ErCsTe2 (P6_3/mmc) was studied in r2SCAN+rVV10, where its E_form equals -1.64 eV per atom.
orthorhombic GeS2 (Fdd2) was studied in r2SCAN+rVV10, where its E_form equals -0.39 eV per atom. In the lab, GeS2 (phase not stated) shows a formation enthalpy of -125.4 kJ/mol (298 K).
Within rev-vdW-DF2, NdPrSb2 (R-3m) is found to have an E_form of -1.22 eV per atom.
Within r2SCAN meta-GGA, KLiTe (P4/nmm) is found to have an E_form of -1.27 eV per atom.
Within r2SCAN meta-GGA, AlLa5Te4 (I4/m) is found to have an E_form of -1.55 eV per atom.
Within r2SCAN meta-GGA, Ga6La2Sr (P6/mmm) is found to have an E_form of -0.74 eV per atom.
Within r2SCAN meta-GGA, MoV (Cmmm) is found to have an E_form of -0.10 eV per atom.
Bi3Ir (Pnma) was studied in r2SCAN meta-GGA, where its E_form equals 0.02 eV per atom.
ZnHg2Te3 (Imm2) was studied in r2SCAN+rVV10, where its E_form equals -0.28 eV per atom.
SnGaAg5 (C2/c) was studied in r2SCAN meta-GGA, where its E_form equals 0.03 eV per atom.
Sn2Pd2Ac (Fddd) was studied in r2SCAN meta-GGA, where its E_form equals -0.80 eV per atom.
Ca4Ta6O19 (I23) was studied in r2SCAN+rVV10, where its E_form equals -3.23 eV per atom.
sodium hexatitanate (C2/m) was studied in r2SCAN meta-GGA, where its E_form equals -3.16 eV per atom. When Na2Ti6O13 (C2/m) is measured, the formation enthalpy is -6320 kJ/mol (powder, 298.15 K, hydrofluoric acid solution calorimetry).
Within GGA-PBEsol, CsCl-type AlOs is found to have an E_form of -0.35 eV per atom. When it is measured, the formation enthalpy is -77 kJ/mol (powder, direct synthesis calorimetry).
HfSe3 (P21/m) was studied in optB86b-vdW, where its E_form equals -1.03 eV per atom.
Cu2HgSiS4 (Pmn21) was studied in r2SCANh, where its E_form equals -0.54 eV per atom.